alpha-Ti (space group P6$_{3}$/mmc), +0.8% isotropic strain within the (0001) plane | r2SCAN | mean atomic volume 17.5 Å³/atom [measured: unstrained Ti (P63/mmc): volume 17.66 Å³/atom (diffraction)]